First-principles data

LAK gives pyrite-type platinum dibismuthide [No. 205] a near-Fermi-level density of states (DOS, window half-width ≈ 0.4 eV) of 0.399 states/eV per atom.

SOGGA11 gives Lu2Rh5B4 [Fmmm] a near-Fermi-level density of states (DOS, window half-width ≈ 0.4 eV) of 0.323 states/eV per atom.

DFT (PBEsol) gives HfTi₅CrN₇ [No. 160] a near-Fermi-level density of states (DOS, window half-width ≈ 0.4 eV) of 0.392 states/eV per atom, a spin polarization around the Fermi energy of -1.16 % and a largest single-site spin moment (m_max) of 1.923 μB.

DFT (PBEsol) gives TiNiSi-type CoMnSi (biaxially strained by +3% in the (001) plane) a near-Fermi-level density of states (DOS, window half-width ≈ 0.4 eV) of 0.668 states/eV per atom, a spin polarization around the Fermi energy of -21.04 %, a largest single-site spin moment (m_max) of 2.825 μB, a strain energy Es of 16.95 meV atom⁻¹ and an average of the two in-plane principal stresses (tension taken as positive) of 7.649 GPa. When unstrained CoMnSi (TiNiSi type, Pnma) is measured, the ordered moment is 3 μB (for Mn, approximate).

WC predicts that Sn₈GePb₇ [No. 81] (biaxially strained by -2.4% in the (110) plane) has a near-Fermi-level density of states (DOS, window half-width ≈ 0.4 eV) of 0.191 states/eV per atom.

DFT-LDA predicts that potassium cobalt trifluoride [No. 123] (+1.5% strain along [001], no Poisson relaxation) has a near-Fermi-level density of states (DOS, window half-width ≈ 0.4 eV) of 0.713 states/eV per atom and a largest single-site spin moment (m_max) of 2.577 μB. When unstrained KCoF3 (P4/mmm) is measured, the ordered moment is 3.33 μB (powder, for Co, neutron diffraction).

LDA+SOC predicts that GaMn₂Nb [No. 225] (magnetic ordering: ferromagnetic) has a near-Fermi-level density of states (DOS, window half-width ≈ 0.4 eV) of 0.854 states/eV per atom, a largest single-site spin moment (m_max) of 1.089 μB and a maximum absolute m_orb over all atomic sites of 0.026 μB.

r2SCAN meta-GGA gives Zn₂Li₉ [No. 12] a near-Fermi-level density of states (DOS, window half-width ≈ 0.4 eV) of 0.375 states/eV per atom.

r2SCAN+rVV10 predicts that VZr₂HfTe₈ [No. 12] has a near-Fermi-level density of states (DOS, window half-width ≈ 0.4 eV) of 0.368 states/eV per atom, a spin polarization around the Fermi energy of 40.15 % and a largest single-site spin moment (m_max) of 1.826 μB.

DFT (PBEsol) gives Ni₆Pt₂Fe₆CoV [No. 8] (remark: doubtful) a near-Fermi-level density of states (DOS, window half-width ≈ 0.4 eV) of 1.050 states/eV per atom, a spin polarization around the Fermi energy of -40.83 % and a largest single-site spin moment (m_max) of 2.657 μB.

DFT (PBEsol) predicts that Au₂Cr [No. 62] has a near-Fermi-level density of states (DOS, window half-width ≈ 0.4 eV) of 0.670 states/eV per atom and a largest single-site spin moment (m_max) of 3.428 μB.

r2SCAN meta-GGA predicts that Fe2Si [P4/mmm] (spins alternating (110) planes) has a near-Fermi-level density of states (DOS, window half-width ≈ 0.4 eV) of 0.540 states/eV per atom, a largest single-site spin moment (m_max) of 3.025 μB and an energy difference E − E(FM start) of 126.6 meV per Fe atom.

BEEF-vdW predicts that Ti₄CdCaO₈ [No. 38] has a near-Fermi-level density of states (DOS, window half-width ≈ 0.4 eV) of 0.461 states/eV per atom.

AM05 gives Ti2FeAuCo2Al2 [P-4m2] a near-Fermi-level density of states (DOS, window half-width ≈ 0.4 eV) of 0.605 states/eV per atom and a largest single-site spin moment (m_max) of 0.938 μB.

TM gives CuCo₂VZr₂ [No. 11] a near-Fermi-level density of states (DOS, window half-width ≈ 0.4 eV) of 1.077 states/eV per atom.

rVV10 gives C₄N₅S₃ [No. 2] (biaxially strained by -1% in the (100) plane) a near-Fermi-level density of states (DOS, window half-width ≈ 0.4 eV) of 0.188 states/eV per atom, a strain energy Es of 0.339 meV atom⁻¹ and an average of the two in-plane principal stresses (tension taken as positive) of -0.343 GPa.

DFT (PBEsol) gives Mg2V3O8 [C2/m] (+3% biaxial strain in the (001) plane, other dimensions held) a near-Fermi-level density of states (DOS, window half-width ≈ 0.4 eV) of 0.315 states/eV per atom, a spin polarization around the Fermi energy of 48.64 %, a largest single-site spin moment (m_max) of 0.886 μB, a strain energy Es of 15.51 meV atom⁻¹ and an average of the two in-plane principal stresses (tension taken as positive) of 8.339 GPa.

r2SCAN meta-GGA predicts that Al₅Fe₆Mn [No. 65] has a near-Fermi-level density of states (DOS, window half-width ≈ 0.4 eV) of 1.014 states/eV per atom, a spin polarization around the Fermi energy of -36.61 % and a largest single-site spin moment (m_max) of 2.544 μB.

HSE06 hybrid DFT predicts that Zn₆ZrY₅ [No. 71] has a near-Fermi-level density of states (DOS, window half-width ≈ 0.4 eV) of 0.640 states/eV per atom.

MS-B86bl gives FeOsBaO₆ [No. 149] (remark: doubtful: the average over energy may be far from the value at the Fermi level itself, and can even change the other way) a near-Fermi-level density of states (DOS, window half-width ≈ 0.4 eV) of 0.394 states/eV per atom and a spin polarization around the Fermi energy of -41.64 %.

DFT (PBEsol) gives CaAs [No. 189] a near-Fermi-level density of states (DOS, window half-width ≈ 0.4 eV) of 0.142 states/eV per atom, a Hill shear modulus of 30.24 GPa, an isotropic Young's modulus in the Voigt–Reuss–Hill (VRH) scheme of 75.55 GPa, an elastic modulus C11 of 88.77 GPa, an elastic modulus C12 of 37.31 GPa and an elastic modulus C13 of 25.66 GPa.

AM05 gives Pb₃WS₄Se₄ [No. 160] (using the WSn₃S₄Se₄ cell parameters) a near-Fermi-level density of states (DOS, window half-width ≈ 0.4 eV) of 0.543 states/eV per atom.

DFT (PBEsol) predicts that TiTaSi₄ [No. 13] (+1.5% (100) biaxial strain, out-of-plane dimension fixed) has a near-Fermi-level density of states (DOS, window half-width ≈ 0.4 eV) of 0.304 states/eV per atom, a strain energy Es of 8.107 meV atom⁻¹ and an average of the two in-plane principal stresses (tension taken as positive) of 5.925 GPa.

DFT (PBEsol) predicts that HgPd₈Ge₂ [No. 12] has a near-Fermi-level density of states (DOS, window half-width ≈ 0.4 eV) of 0.421 states/eV per atom.